Computed values

According to PBEsol, BaPd$_{2}$Sn$_{2}$ [No. 2] has a DOS within ~0.4 eV of E$_{F}$ of 0.530 states/eV per atom.

According to r2SCAN-L, MgAlB$_{4}$ [No. 191] (periodic 2/2 multilayer) has a DOS within ~0.4 eV of E$_{F}$ of 0.116 states/eV per atom.

At the r²SCAN level, VRh [No. 123] shows a DOS within ~0.4 eV of E$_{F}$ of 1.048 states/eV per atom.

At the r²SCAN level, AlB2-type TaB$_{2}$ [No. 191] shows a DOS within ~0.4 eV of E$_{F}$ of 0.328 states/eV per atom, an orientationally averaged unscreened plasma frequency of 9.349 eV, a Drude plasma frequency for light polarized in the basal plane of 9.206 eV, a c-axis Drude plasma frequency of 9.630 eV, a direction-averaged ρλ of 5.725 10⁻¹⁶ Ω m² and a ρλ figure of merit for basal-plane transport of 5.825 10⁻¹⁶ Ω m².

At the OFR2 level, TiMo$_{3}$S$_{4}$Te$_{4}$ [No. 156] (uniaxially strained by -1% along [11$\bar{2}$0]) shows a DOS within ~0.4 eV of E$_{F}$ of 0.341 states/eV per atom.

At the MS2 level, Sn$_{2}$Si$_{2}$Ge$_{3}$C [No. 35] shows a DOS within ~0.4 eV of E$_{F}$ of 0.146 states/eV per atom.

According to r²SCAN, Ta$_{5}$Au [No. 10] has a DOS within ~0.4 eV of E$_{F}$ of 0.889 states/eV per atom.

At the PBEsol level, NbZr$_{5}$C$_{6}$ [No. 164] (at the lattice parameters of NbTi$_{5}$C$_{6}$) shows a DOS within ~0.4 eV of E$_{F}$ of 0.205 states/eV per atom.

At the vdW-DF-C09 level, Sr$_{2}$LaRu$_{3}$O$_{9}$ [No. 164] shows a DOS within ~0.4 eV of E$_{F}$ of 0.619 states/eV per atom, a spin polarization P close to the Fermi level of -16.45 % and a largest local spin magnetic moment μ$_{spin}$ of 0.947 μB.

According to rVV10, NbWS$_{4}$ [No. 10] has a DOS within ~0.4 eV of E$_{F}$ of 0.496 states/eV per atom and a highest Gamma-point phonon wavenumber of the calculated cell of 385.7 1/cm.

At the r²SCAN level, Fe$_{2}$CoNiPd$_{4}$P$_{4}$ [No. 121] (applied [100]–[001] shear of +2.25%) shows a DOS within ~0.4 eV of E$_{F}$ of 0.363 states/eV per atom, an E$_{strain}$ of 0.841 meV/atom and a shear stress of 0.979 GPa.

According to r²SCAN, Cr2MoFe6Si3 [Immm] has a DOS within ~0.4 eV of E$_{F}$ of 0.591 states/eV per atom, a spin polarization P close to the Fermi level of 73.55 % and a largest local spin magnetic moment μ$_{spin}$ of 2.071 μB.

According to OFR2, TaNb$_{2}$Al$_{9}$ [No. 69] has a DOS within ~0.4 eV of E$_{F}$ of 0.164 states/eV per atom.

At the r²SCAN level, ordered Ta$_{0.25}$Nb$_{0.75}$S$_{2}$ [No. 160] shows a DOS within ~0.4 eV of E$_{F}$ of 0.606 states/eV per atom.

At the SOGGA level, spinel CuGa2O4 [Fd-3m] shows a DOS within ~0.4 eV of E$_{F}$ of 0.487 states/eV per atom, a spin polarization P close to the Fermi level of -69.18 % and a largest local spin magnetic moment μ$_{spin}$ of 0.621 μB.

At the AM05 level, Hf2TiZr6Ag3 [Cmmm] (-1.5% biaxial strain in the (001) plane) shows a DOS within ~0.4 eV of E$_{F}$ of 0.897 states/eV per atom.

At the HSE06 level, FeMn$_{4}$ [No. 87] (at 12 GPa) (remark: doubtful: the run may have ended in a false, metastable or unconverged electronic or spin state) shows a DOS within ~0.4 eV of E$_{F}$ of 0.518 states/eV per atom and a largest local spin magnetic moment μ$_{spin}$ of 4.148 μB.

Measurements on In (I4/mmm) find a plasma energy of 10.9 eV (unrestricted Drude plus two-Lorentz fit). At the PBEsol level, In [Im-3m] shows a DOS within ~0.4 eV of E$_{F}$ of 0.456 states/eV per atom, an orientationally averaged unscreened plasma frequency of 10.66 eV and a direction-averaged ρλ of 6.861 10⁻¹⁶ Ω m².

At the r2SCAN+SOC level, Ta2Sn2S7Se [P3m1] (-1.5% uniaxial strain along [11-20]) shows a DOS within ~0.4 eV of E$_{F}$ of 0.295 states/eV per atom.

According to LDA, ordered Ga$_{2.5}$Al$_{0.5}$NSb$_{2}$ [No. 156] has a DOS within ~0.4 eV of E$_{F}$ of 0.156 states/eV per atom.

At the r²SCAN level, ordered Ta$_{0.5}$Nb$_{0.5}$S [No. 162] shows a DOS within ~0.4 eV of E$_{F}$ of 0.576 states/eV per atom, a highest Gamma-point phonon wavenumber of the calculated cell of 376.5 1/cm and a ΔE$_{mix}$ vs. P63/mmc NbS and P63/mmc TaS of -2.818 meV/atom.

At the r2SCAN+rVV10 level, GeSe$_{2}$ [No. 205] (remark: doubtful) shows a DOS within ~0.4 eV of E$_{F}$ of 0.331 states/eV per atom.

According to HSE06, LaMnSi3 [Fmm2] has a DOS within ~0.4 eV of E$_{F}$ of 0.415 states/eV per atom.

At the PBEsol level, Cd$_{3}$PbSe$_{4}$ [No. 221] shows a DOS within ~0.4 eV of E$_{F}$ of 0.150 states/eV per atom, a G$_{Hill}$ of 28.58 GPa, an E$_{Hill}$ of 74.84 GPa, a highest Gamma-point phonon wavenumber of the calculated cell of 150.6 1/cm, a ν (Hill average) of 0.309 and an aggregate compressional wave velocity V$_{P}$ of 3.716 km s⁻¹.

According to BEEF-vdW, Zr$_{3}$Au$_{6}$Fe$_{2}$Co [No. 12] (at the lattice parameters of Zr$_{3}$Ir$_{6}$Fe$_{2}$Co) has a DOS within ~0.4 eV of E$_{F}$ of 0.602 states/eV per atom.

At the r²SCAN level, Hf$_{2}$ZrTi$_{3}$N$_{6}$ [No. 12] (at 3 GPa) shows a DOS within ~0.4 eV of E$_{F}$ of 0.380 states/eV per atom.

At the vdW-DF-cx level, ordered ScP$_{0.25}$As$_{0.25}$Sb$_{0.5}$ [No. 10] shows a DOS within ~0.4 eV of E$_{F}$ of 0.246 states/eV per atom.

According to LDA, ordered WReS$_{3.5}$Se$_{0.5}$ [No. 156] has a DOS within ~0.4 eV of E$_{F}$ of 0.490 states/eV per atom.

According to PBEsol, Ta$_{3}$WO$_{6}$ [No. 146] has a DOS within ~0.4 eV of E$_{F}$ of 0.535 states/eV per atom, an elastic stiffness c11 of 315.3 GPa, an elastic stiffness c12 of 254.2 GPa, an elastic stiffness c13 of 202.7 GPa, an elastic stiffness c33 of 509.9 GPa and an elastic stiffness c44 of 109.4 GPa.

According to LDA, Sc3ZrTi2Co6 [Cmmm] has a DOS within ~0.4 eV of E$_{F}$ of 0.947 states/eV per atom and a largest local spin magnetic moment μ$_{spin}$ of 0.000 μB.

According to HSE06+D3(BJ), SrCaP [No. 10] has a DOS within ~0.4 eV of E$_{F}$ of 0.408 states/eV per atom, a highest Gamma-point phonon wavenumber of the calculated cell of 294.0 1/cm and a ΔE$_{mix}$ vs. R$\bar{3}$m Sr$_{2}$P and R$\bar{3}$m Ca$_{2}$P of 1.022 meV/atom.

At the BEEF-vdW level, Sc$_{3}$Ni [No. 71] shows a DOS within ~0.4 eV of E$_{F}$ of 1.125 states/eV per atom.